Simulation summary

compound  space group  case  theory  remark  theoretical bandgap energy [eV]  measured
Cu$_{5}$Al$_{3}$  No. 156  -  AM05+SOC  -  0.00  -
ZnCoCr3AlSe8  R3m  -  PBEsol+DMFT  not the ground state  0.95  -
MgHg$_{5}$SeTe$_{5}$  No. 156  -  PBEsol  -  0.00  -
Ti$_{3}$Fe$_{4}$Sn  No. 123  -  AM05  -  0.00  -
In$_{2}$AlN$_{3}$  No. 156  -  HSE06@PBE  -  1.32  -
Rb$_{3}$ErV$_{2}$O$_{8}$  No. 164  in the unit cell of K$_{3}$ErV$_{2}$O$_{8}$  mBEEF  -  2.62  -
Ge4Se3Te  Pm  -  GW (G₀W₀@r2SCAN)  -  0.80  -
Sr4In3AuN4  No. 107  +1.5% biaxial strain in the (001) plane  PBEsol  -  0.00  -
SnNb2O6  C2/c  +4.5% biaxial strain in the (001) plane  HSE06  -  2.73  unstrained SnNb2O6 (C2/c): band gap = 2.3 eV
AgSn  Cmmm  -  PBEsol  -  0.00  -
BaF$_{2}$ (barium fluoride)  No. 194  8 GPa  LDA  -  5.59  BaF2 (Fm-3m) at ambient pressure: band gap = 10.5 eV
Lu$_{2}$Cu$_{2}$SrPbS$_{6}$  No. 38  -  PBEsol  -  1.43  -
LiUO$_{3}$  No. 167  -  PBEsol+SOC  -  0.20  -
BaYLiTe3  P21/m  -  LAK  -  1.34  -
WS$_{3}$ (tungsten trisulfide)  No. 60  1 GPa  DD-r2SCANH  doubtful: the step to a band edge, which was taken from another method's bands, may not hold here  1.22  -
Ba3SiS4O  R3m  -  DD-PBE0  -  4.56  -
BaGeAs$_{2}$O$_{8}$  No. 12  (001)-plane biaxial strain: +1.6%  PBEsol+D3  -  2.91  -
TaNb5C3Te6  Cm  on the lattice of TaNb5C3Se6  BEEF-vdW  -  0.00  -
Pd$_{7}$AgCuSn$_{3}$  No. 44  -  HSE06  -  0.00  -
Mg$_{4}$MnCd$_{3}$S$_{4}$Te$_{4}$  No. 8  uniaxial [010] strain of +4.5%, laterally clamped  r2SCAN  -  1.73  -
cubic Laves phase ScIr$_{2}$  -  in the unit cell of UIr$_{2}$  r2SCAN  -  0.00  unstrained ScIr2 (Fd-3m): band gap = 0 eV (a metal, no gap)
Ni$_{4}$Cu$_{3}$Zn  No. 139  (100) in-plane biaxial strain of -2.4%, no out-of-plane cell relaxation  MGGAC  -  0.00  -
ReFeCoGe  No. 216  -  r2SCAN  -  0.00  -
NaCrHfTe$_{4}$  No. 8  AFM, alternating (110) planes  HISS  -  0.87  -
GeSb$_{4}$STe$_{6}$  No. 164  -  r2SCAN+rVV10  -  0.29  -
Ga$_{2}$Si$_{2}$O$_{7}$  No. 12  uniaxial strain ∥ [001]: -1.2%  RS-DDH  -  6.80  -
GeF$_{2}$O$_{3}$S$_{2}$  No. 152  -  LDA  -  0.97  -
MgWSe4  P2/c  -  HSE06  -  0.00  -
ordered Ga$_{0.75}$Al$_{0.25}$P$_{0.25}$As$_{0.75}$  No. 25  -  HSE06  -  1.81  -
KIn$_{2}$TiCl$_{6}$  No. 146  uniaxial strain ∥ [1$\bar{1}$00]: -1%  PBEsol  -  0.00  -
PdCu5Sn2  Pmm2  -  LDA  -  0.00  -
CsHgNO3Cl2  P63/mmc  +1% biaxial strain in the (10-10) plane  HSE06  -  4.62  unstrained CsHgNO3Cl2 (P63/mmc): band gap = 3.1 eV